Formula  Symmetry  Case  Functional  Remark  Result  expt.
AuCaLaSn  F-43m, cubic  neutral antisite Au on the La sublattice (Au<sub>La</sub>), calculated in a cell of 32 atoms  AM05  -  calculated E<sub>gap</sub> (HOMO-LUMO) 0.000 eV  -
Ge<sub>4</sub>Ru<sub>3</sub>W  R3, rhombohedral  neutral vacant W site (Va<sub>W</sub>), calculated in a cell of 32 atoms  hybrid DFT (HSE06)  -  D(E) averaged from about 0.4 eV below to about 0.4 eV above E<sub>F</sub> 0.403 states/eV per atom  -
Hf<sub>2</sub>NiPdSi<sub>4</sub>  Pm, monoclinic  -  HSEsol  -  D(E) averaged from about 0.4 eV below to about 0.4 eV above E<sub>F</sub> 0.365 states/eV per atom  -
O<sub>7</sub>Sn<sub>2</sub>Sr<sub>3</sub>  Cmcm, orthorhombic  -  hybrid DFT (HSE06)  -  calculated widest band gap in the vicinity of the Fermi level 4.111 eV; calculated E<sub>gap</sub> (HOMO-LUMO) 4.111 eV  -
Bi<sub>2</sub>Pb<sub>2</sub>S<sub>5</sub>  P-3m1, trigonal  two-dimensional structure, number of layers: 1  LAK  -  valence band maximum below the vacuum level 6.40 eV  -
Ge<sub>2</sub>NiPd<sub>2</sub>V(001)  P2<sub>1</sub>/m, monoclinic  21.6 Å slab  PET-OMat-S (machine-learned potential)  -  γ<sub>surf</sub> 1.65 J m-2  -
B<sub>2</sub>F<sub>2</sub>O<sub>3</sub>Sn  P31m, trigonal  -  rVV10  -  lattice constant a 4.547 Å; unit-cell edge length c 4.741 Å; density 4.426 g/cm3; average distance from each atom to its closest neighbor 1.574 Å; mean interlayer distance 4.741 Å  a = 4.507 Å (single crystal, single-crystal X-ray diffraction)
Mo<sub>3</sub>Ru<sub>7</sub>W<sub>3</sub>  R3m, rhombohedral  neutral vacant Ru site (Va<sub>Ru</sub>) (next to 3 Mo, 5 Ru and 4 W), 52-atom host supercell, chemical potentials taken from the elemental phases  DFT (PBEsol)  -  formation energy E<sub>f</sub> 1.09 eV  -
rhombohedral graphite (carbon)  R-3m, rhombohedral  substitutional Cl atom (Cl<sub>C</sub>), 1 of 50 replaced  HISS  doubtful  net spin magnetization integrated over the cell 1 Bohr magnetons  -
chalcopyrite zinc tin phosphide  I-42d, tetragonal  Ni-on-Sn substitution (Ni<sub>Sn</sub>), 1 of 10 replaced  DFT (LDA)  -  calculated widest band gap in the vicinity of the Fermi level 0.450 eV; calculated E<sub>gap</sub> (HOMO-LUMO) 0.000 eV  undoped ZnSnP2 (I-42d): band gap 1.66 eV
CuSn<sub>2</sub>(111)  Fm-3m, cubic  18.5 Å slab  PET-OMat-S (machine-learned potential)  -  γ<sub>surf</sub> 0.45 J m-2  -
ordered PtS<sub>1.25</sub>Te<sub>0.75</sub>  Pm, monoclinic  two-dimensional structure, number of layers: 1  r2SCAN+D3(BJ)  doubtful  E<sub>vac</sub> − E<sub>CBM</sub> 4.33 eV  -
Pb<sub>5</sub>SrTe<sub>6</sub>  P-31m, trigonal  -  N12  -  G<sub>Hill</sub> 18.51 GPa; Young's modulus (Voigt–Reuss–Hill average) 47.73 GPa; highest Γ-point phonon frequency of the simulation cell 119.8 1/cm; alloy formation enthalpy from the P63/mmc parent compounds SrTe and PbTe 1.489 meV per atom; ν (Hill average) 0.289; isotropic aggregate V<sub>P</sub> 2.893 km s⁻¹  -
NbAsO<sub>5</sub> (niobium oxide arsenate)  P4/n, tetragonal  Zr-on-Nb substitution (Zr<sub>Nb</sub>), 1 of 4 replaced  PBEsol+SOC  -  net spin magnetization integrated over the cell 1 Bohr magnetons; largest on-site spin moment 0.478 Bohr magnetons; maximum absolute site-resolved orbital moment m<sub>orb</sub> 0.078 Bohr magnetons  -
RuTa<sub>11</sub>(001)  Immm, orthorhombic  6.9 Å slab  hybrid DFT (HSE06)  doubtful: it includes the strain energy of another functional's geometry  γ<sub>surf</sub> 2.87 J m-2  -
BaCa2ZnSe4  Cmcm  neutral Ca-on-Zn antisite, 32-atom cell, from the pure elements  hybrid DFT (HSE06)  doubtful: it includes the strain energy of another functional's geometry  formation energy E<sub>f</sub> -1.25 eV  -
HfPtS<sub>4</sub>  P-3m1, trigonal  neutral vacant Pt site (Va<sub>Pt</sub>), 24-atom host supercell, chemical potentials taken from the elemental phases  DFT (r2SCAN)  doubtful: it includes the strain energy of another functional's geometry  formation energy E<sub>f</sub> 4.06 eV  -
Ga<sub>2</sub>GeIn<sub>14</sub>P<sub>15</sub>  P1, triclinic  -  optB86b-vdW  -  calculated E<sub>gap</sub> (HOMO-LUMO) 0.000 eV  -
ZrPd5As  P4/mmm  neutral As-on-Pd antisite (12-fold site), 28-atom cell  hybrid DFT (HSE06)  -  D(E) averaged from about 0.4 eV below to about 0.4 eV above E<sub>F</sub> 0.350 states/eV per atom  -
IrPt<sub>8</sub>  I4/mmm, tetragonal  -  hybrid DFT (HSE06)  -  D(E) averaged from about 0.2 eV below to about 0.2 eV above E<sub>F</sub> 1.308 states/eV per atom  -
AgBaGa<sub>6</sub>  P4/mmm, tetragonal  neutral interstitial N (N<sub>i</sub>), 32-atom host supercell, chemical potentials taken from the elemental phases  SevenNet-0 (machine-learned potential)  -  formation energy E<sub>f</sub> 0.34 eV  -
In<sub>8</sub>PdY<sub>2</sub>  P4/mmm, tetragonal  Sn-on-In substitution (Sn<sub>In</sub>) (site 1 of 3), 1 of 24 replaced  hybrid DFT (HSE06)  -  D(E) averaged from about 0.4 eV below to about 0.4 eV above E<sub>F</sub> 0.310 states/eV per atom  -
GeLi<sub>2</sub>RaSe<sub>4</sub>(100)  I-42m, tetragonal  3.5 Å slab  hybrid DFT (HSE06)  -  γ<sub>surf</sub> 0.36 J m-2  -
IrRuSi<sub>2</sub>Sr  I-4m2, tetragonal  Ag-on-Ru substitution (Ag<sub>Ru</sub>), 1 of 5 replaced  OFR2  -  D(E) averaged from about 0.4 eV below to about 0.4 eV above E<sub>F</sub> 0.373 states/eV per atom  -
Hf2TiSe3Te3  P3m1  neutral Te vacancy (site 3 of 3), 36-atom cell  r2SCAN+D3(BJ)-ATM  -  D(E) averaged from about 0.4 eV below to about 0.4 eV above E<sub>F</sub> 0.350 states/eV per atom  -
Re<sub>4</sub>Si<sub>2</sub>Y  P4<sub>2</sub>/mnm, tetragonal  Pb-on-Si substitution (Pb<sub>Si</sub>), 1 of 8 replaced  PET-OMAD-S (machine-learned potential)  -  energy of substitution 4.02 eV  -
Cu<sub>4</sub>Ti  I4/m, tetragonal  Mo-on-Ti substitution (Mo<sub>Ti</sub>), 1 of 6 replaced  PET-MAD-S 1.6 (machine-learned potential)  -  energy of substitution 1.86 eV  -
Ge<sub>2</sub>Mg<sub>4</sub>PdPt(11-20)  P-6m2, hexagonal  4.4 Å slab  MS-B86bl  -  D(E) averaged from about 0.2 eV below to about 0.2 eV above E<sub>F</sub> 0.431 states/eV per atom  -
BaVF6  R-3m  (11-20) surface, 7.4 Å film  DFT (PBEsol)  -  valence band maximum below the vacuum level 5.52 eV  -
CoHf<sub>2</sub>Ni<sub>3</sub>Si<sub>4</sub>  P-4m2, tetragonal  -  MS-PBEl  doubtful: it includes the strain energy of another functional's geometry  ΔH<sub>f</sub> -0.71 eV/atom  -
HfPt6Ga  P4/mmm  neutral N interstitial, 32-atom cell  DFT (PBEsol)  -  D(E) averaged from about 0.4 eV below to about 0.4 eV above E<sub>F</sub> 0.428 states/eV per atom  -
Sn2GeSi  P63mc  -  MGGAC  -  D(E) averaged from about 0.4 eV below to about 0.4 eV above E<sub>F</sub> 0.122 states/eV per atom  -